Crystal & Symmetry & Case & Method & Remark & Result & experiment \\
\hline
tetragonal YSc2InN & P4/mmm & biaxial ε∥ = +1.5%, (100) plane & DFT-PBEsol & - & mean density of states in a window of roughly ±0.2 eV centred on EF 0.477 states/eV per atom; energy difference ΔE with respect to the unstrained lattice 5.644 meV/atom; mean biaxial stress (tension positive) 3.225 GPa & - \\
orthorhombic NaTi2O4 & Imm2 & - & LAK & - & mean density of states in a window of roughly ±0.2 eV centred on EF 0.168 states/eV per atom & - \\
orthorhombic CoPtSi2 & Pmc21 & - & DFT-PBEsol & - & mean density of states in a window of roughly ±0.2 eV centred on EF 0.231 states/eV per atom; arithmetic mean of the Voigt and Reuss shear moduli 102.5 GPa; Young's modulus (Voigt–Reuss–Hill average) 264.0 GPa; VRH Poisson's ratio 0.287; polycrystalline P-wave velocity 5.900 km s⁻¹; transverse sound velocity vt of the polycrystalline aggregate 3.224 km s⁻¹ & - \\
orthorhombic Ta5Ni & Cmmm & - & DFT (r2SCAN) & - & mean density of states in a window of roughly ±0.2 eV centred on EF 0.932 states/eV per atom; total energy with respect to the P4/mmm structure 21.30 meV/atom & - \\
RhCo2Ni2Al5 & P4/mmm & - & DFT (r2SCAN) & - & mean density of states in a window of roughly ±0.2 eV centred on EF 0.476 states/eV per atom; arithmetic mean of the Voigt and Reuss shear moduli 104.5 GPa; Young's modulus (Voigt–Reuss–Hill average) 265.3 GPa; elastic stiffness constant C11 291.3 GPa; elastic stiffness constant C12 136.3 GPa; elastic stiffness constant C13 152.0 GPa & - \\
monoclinic La2Pd2Au3 & C2/m & biaxial ε∥ = +1.5%, (010) plane & DFT (r2SCAN) & - & mean density of states in a window of roughly ±0.2 eV centred on EF 0.413 states/eV per atom; energy difference ΔE with respect to the unstrained lattice 2.627 meV/atom; mean biaxial stress (tension positive) 1.274 GPa & - \\
orthorhombic Ta4Au & Fmmm & - & DFT (r2SCAN) & - & mean density of states in a window of roughly ±0.2 eV centred on EF 0.897 states/eV per atom & - \\
trigonal CaMn2Sb2 & P-3m1 & - & hybrid DFT (HSE06) & not the ground state & mean density of states in a window of roughly ±0.2 eV centred on EF 0.315 states/eV per atom; electron spin polarization in an energy window around EF -24.19 %; largest on-site spin moment 4.287 μB & ordered moment = 3.38 μB (for Mn, by neutron diffraction, on a powder, where another study found 2.8 μB) \\
Sc2TaC2 & C2/c & -1% biaxial strain in the (001) plane & r2SCAN+SOC & - & mean density of states in a window of roughly ±0.2 eV centred on EF 0.345 states/eV per atom; energy difference ΔE with respect to the unstrained lattice 3.101 meV/atom; mean biaxial stress (tension positive) -3.511 GPa & - \\
tetragonal Sc4TiCd5 & P4/mmm & - & TM & - & mean density of states in a window of roughly ±0.2 eV centred on EF 0.920 states/eV per atom; electron spin polarization in an energy window around EF 1.30 %; largest on-site spin moment 0.734 μB & - \\
NiZn2Al & P63/mmc & on the lattice of PtZn2Al & LAK & - & mean density of states in a window of roughly ±0.2 eV centred on EF 0.265 states/eV per atom & - \\
triclinic VN4 & P-1 & - & DFT (LDA) & not the ground state & mean density of states in a window of roughly ±0.2 eV centred on EF 0.434 states/eV per atom; electron spin polarization in an energy window around EF 15.95 %; largest on-site spin moment 1.409 μB & - \\